At the DFT (PBEsol) level, BGa2N4Sc (Cm, monoclinic) shows an E_f of -0.70 eV per atom.

At the PBE+D3(BJ) level, HfS2Se2Sn (P-3m1, trigonal) shows an E_f of -0.93 eV per atom.

At the PET-OMAD-S (machine-learned potential) level, C4Ge2Sn3Zr3 (P3m1, trigonal) (remark: doubtful: it includes the strain energy of another functional's geometry) shows an E_f of 0.23 eV per atom.

According to DFT (PBE), Cd4HgSe2Te3 (Imm2, orthorhombic) has an E_f of -0.45 eV per atom.

According to PET-MAD-S 1.6 (machine-learned potential), Al5As2NP2 (R3m, rhombohedral) has an E_f of -0.61 eV per atom.

According to SevenNet-0 (machine-learned potential), NbO4Y (P-1, triclinic) has an E_f of -3.09 eV per atom.

According to DFT (PBE), Nb2O5 (Pmmn, orthorhombic) (remark: doubtful: it includes the strain energy of another functional's geometry) has an E_f of -2.67 eV per atom. Measurements on Nb2O5 (phase not stated) find a formation enthalpy of -1900 kJ/mol (298 K).

At the MACE-MPA-0 (machine-learned potential) level, C2NbTa (Ama2, orthorhombic) shows an E_f of -0.23 eV per atom.

At the PBE+D3 level, CuInO2 (P4mm, tetragonal) (remark: doubtful: it includes the strain energy of another functional's geometry) shows an E_f of -0.70 eV per atom.

According to DFT (PBEsol), stannite Cu2HgSe4Sn (I-42m, tetragonal) has an E_f of -0.26 eV per atom.

At the RPBE level, C5Hf2Zr3 (R-3m, rhombohedral) (remark: doubtful: it includes the strain energy of another functional's geometry) shows an E_f of -0.97 eV per atom.

According to LAK, NbO4Ru (P2_1/c, monoclinic) (remark: doubtful: it includes the strain energy of another functional's geometry) has an E_f of -1.97 eV per atom.

At the PBE+U level, Ca2CdCr3O9 (P2_1/m, monoclinic) shows an E_f of -2.30 eV per atom.

According to DFT (PBE), Al3Cu (P4/mmm, tetragonal) has an E_f of -0.10 eV per atom.

According to DFT (PBE), B2 RuTi has an E_f of -0.75 eV per atom. In experiments on it, the formation enthalpy is -154 kJ/mol (calorimetry).

At the DFT (PBEsol) level, CdS2TeZn2 (Imm2, orthorhombic) (remark: doubtful: it includes the strain energy of another functional's geometry) shows an E_f of -0.57 eV per atom.

According to PET-MAD-S 1.6 (machine-learned potential), Nb2SSe (P-6m2, hexagonal) has an E_f of -0.89 eV per atom.

According to DFT (PBEsol), a sheet of SnSeTe has an E_f of -0.16 eV per atom.

At the RPBE level, AgC2KMo2 (P-6m2, hexagonal) shows an E_f of 0.48 eV per atom.

At the DFT (PBE) level, NaMgAlS3 (C2/c) (remark: doubtful: it includes the strain energy of another functional's geometry) shows an E_f of -1.05 eV per atom.

According to DFT (PBE), LaLiP2Pb (Pmmm, orthorhombic) has an E_f of -0.72 eV per atom.

At the DFT-LDA level, ScAlN2 (R-3m) (remark: doubtful: it includes the strain energy of another functional's geometry) shows an E_f of -2.13 eV per atom.

According to SevenNet-0+D3(BJ) (machine-learned potential), Al2GaInSe6 (R3, rhombohedral) has an E_f of -0.60 eV per atom.

At the SevenNet-l3i5 (machine-learned potential) level, N2S2Y2Zr (P-6m2, hexagonal) shows an E_f of -1.48 eV per atom.

According to PET-OMat-S (machine-learned potential), AlAs2NbTl (P-4m2, tetragonal) has an E_f of -0.07 eV per atom.

According to SevenNet-0 (machine-learned potential), S6SnSr2Zr (P-3m1, trigonal) has an E_f of -1.30 eV per atom.

At the DFT (PBEsol) level, Br3Li2 (R-3c, rhombohedral) shows an E_f of -1.21 eV per atom.

According to DFT-LDA, TiMoN (R3m) (remark: doubtful: it includes the strain energy of another functional's geometry) has an E_f of -1.03 eV per atom.

According to PET-OMAD-S (machine-learned potential), S2SeZn3 (Cm, monoclinic) (Cm ordering) has an E_f of -0.77 eV per atom.

According to DFT (PBEsol), As2CCa3Ti (P-6m2, hexagonal) (remark: doubtful: it includes the strain energy of another functional's geometry) has an E_f of -0.38 eV per atom.

At the DFT (PBE) level, Ba2Hf2O5S (I4/mmm, tetragonal) shows an E_f of -3.02 eV per atom.

At the PBE+U level, F4NiO12V7 (Cm, monoclinic) shows an E_f of -2.53 eV per atom.